At the DFT (r2SCAN) level, In2Ir3CoZr2 (No. 21) ((010) plane strained biaxially by +1%) shows a longest Ir–X distance (X = first-shell neighbor) of 3.083 angstrom and an out-of-plane strain ε⊥ for the (010) orientation of -1.109 %.
At the PET-OMAD-S (machine-learned potential) level, CdCu2GeS2Se2 (No. 5) (remark: without LO-TO splitting) shows a maximum zone-center phonon frequency (no LO-TO splitting) of 347 cm-1.
According to DFT (r2SCAN), wurtzite SiGe ((0001) plane strained biaxially by +1.2%) has a volume per atom of 21.7 Å³/atom.
At the rVV10 level, vanadium(IV) sulfide (No. 160) ([1-100] axis strained by -3.6%, remaining dimensions unchanged) shows an electronic DOS in a window of about ±0.2 eV centered on the Fermi energy of 0.469 states/eV per atom, an average Fermi velocity of 1.797 10⁵ m/s, a spin polarization ratio near the Fermi energy of -43.64 %, a largest atomic spin magnetic moment of 0.736 μ_B, an E(ε) − E(0) of 12.65 meV/atom and a stress along the uniaxial loading direction (positive for tension) of -6.562 GPa.
According to DFT-PBEsol, La2TeSeHF (No. 44) has an isotropic shear modulus μ (Hill approximation) of 45.17 GPa, an aggregate Young's modulus Y (VRH) of 113.3 GPa, an ω_max(Γ) of the simulation cell of 966.9 cm-1, a La2TeSeH2–La2TeSeF2 mixing energy (P-6m2 endmembers as reference) of 5.324 meV/atom, a Poisson's ratio νH in the Hill approximation of 0.254 and a longitudinal sound speed in the polycrystalline material of 4.575 km/s.
According to SevenNet-0 (machine-learned potential), AgAuBi2O4 (C2/m) has a S-wave velocity of the polycrystalline material of 1.127 km/s and a Debye temperature (elastic) of 142.9 K.
According to DFT-PBEsol, Rh3Zn (No. 139) has a ρph(300 K) in the ab plane of 8.743 μΩ cm, a phonon resistivity ρph parallel to c at T = 300 K of 20.56 μΩ cm, an electron-phonon coupling constant λ of 0.195 and an electron mean free path at 300 K of 11.03 nm.
At the WC level, FeMnB2 (No. 38) shows a net magnetic moment μ of 0.86 μB per atom. In experiments on FeMnB2 (alloy, Pnma), the saturation moment per atom is 0.6816 μB (magnetometry).
According to mBEEF, CaAuZn2 (R3m) has an electronic DOS in a window of about ±0.2 eV centered on the Fermi energy of 0.445 states/eV per atom and an average Fermi velocity of 7.254 10⁵ m/s.
At the r²SCAN+SOC level, Pt2CuIn (I4/mmm) shows a volume per atom of 15.4 Å³/atom.
At the hybrid DFT (HSE06) level, L12 SnPt3 ((111) plane strained biaxially by -0.5%) shows an electronic DOS in a window of about ±0.2 eV centered on the Fermi energy of 0.231 states/eV per atom, an average Fermi velocity of 3.626 10⁵ m/s, an E(ε) − E(0) of 0.833 meV/atom and a mean biaxial stress (tension positive) of -1.703 GPa.
According to DFT-PBEsol, AuCuY2 (No. 225) has a volume per atom of 21.3 Å³/atom.
According to hybrid DFT (HSE06), SnHfTi2 (No. 63) has a volume per atom of 19.0 Å³/atom.
According to DFT (r2SCAN), ZrTiTa2Nb4Ge4 (I4mm) has an electronic DOS in a window of about ±0.4 eV centered on the Fermi energy of 0.425 states/eV per atom, an ω_max(Γ) of the simulation cell of 317.0 cm-1 and a TiTaNb2Ge2–ZrTaNb2Ge2 mixing energy (P4mm endmembers as reference) of 5.945 meV/atom.
At the DFT-PBEsol level, ZnMgK2F6 (No. 225) shows a volume per atom of 13.0 Å³/atom.
At the SCAN level, ZrMg2O4 (No. 12) shows a directional harmonic mean hole mass ⟨1/mh*⟩⁻¹ of 0.990 m₀.